DFT results

HISS run on MgO2 (No. 71) finished: calculated band gap = 5.44 eV; vs measured: MgO2 (Pa-3): optical gap = 4.41 eV (nanostructure, UV-Vis absorption)
r²SCAN+rVV10 run on rhombohedral graphite (C) (R-3m), -2.4% biaxial strain in the (0001) plane finished: volume = 8.3 Å³/atom; vs measured: unstrained C (R-3m): volume = 8.74 Å³/atom (diffraction)
PBEsol run on Ga4Al2P3As3 (No. 115), +4.5% uniaxial strain along [100], other dimensions held (remark: without LO-TO splitting) finished: top optical phonon = 410 cm-1
PBEsol run on Mo2P3 (No. 187) finished: volume = 15.2 Å³/atom
PBEsol run on Zr2MgIn (No. 139) finished: bulk modulus = 88 GPa
r²SCAN+SOC run on MoNi2Ga (P4/mmm) finished: density of states within about 0.2 eV of the Fermi level = 0.825 states/eV per atom
vdW-DF run on Ru4Ni2Al3Ga3 (No. 139) (remark: doubtful: it includes the strain energy of another functional's geometry) finished: energy of mixing from Ru2NiAl3 and Ru2NiGa3 in the P4/mmm structure = 2.422 meV/atom
PBE0 run on KSeAsS (No. 9) finished: bulk modulus = 11 GPa
PBEsol run on SnSi5C6 (No. 25) finished: lowest optical phonon at the zone centre (negative if imaginary) = 136.6 cm⁻¹
HSE06 run on TiTaAgAl (No. 47), on the lattice of TiTaRuAl finished: calculated band gap = 0.00 eV
HSE06 run on Na2YBiSe4 (No. 10) finished: calculated band gap = 2.29 eV
PBEsol run on Tl3VSeS3 (R3m) finished: static permittivity = 22.8
PBEsol run on YZr2Rh (P4mm) finished: elastic constant C13 = 74.68 GPa, elastic constant C33 = 102.5 GPa, elastic constant C44 = 45.57 GPa, Drude plasma energy (mean over directions) = 4.052 eV, Drude plasma energy (in the basal plane) = 4.375 eV, resistivity times mean free path, ρλ (mean over directions) = 10.20 10⁻¹⁶ Ω m²
MS-PBEl run on TiNbCr4 (No. 216) finished: energy of formation = 0.03 eV/atom
M06-SX run on CsPdBr3 (No. 12), +1.5% biaxial strain in the (100) plane finished: calculated band gap = 3.15 eV
PBEsol run on InGa4Sb5 (No. 119) finished: elastic constant C44 = 35.08 GPa, Poisson's ratio (Hill average) = 0.263, Vickers hardness (empirical estimate) = 4.202 GPa, longitudinal speed of sound in a polycrystal = 3.928 km/s, transverse speed of sound in a polycrystal = 2.228 km/s, elastic Debye temperature = 238.2 K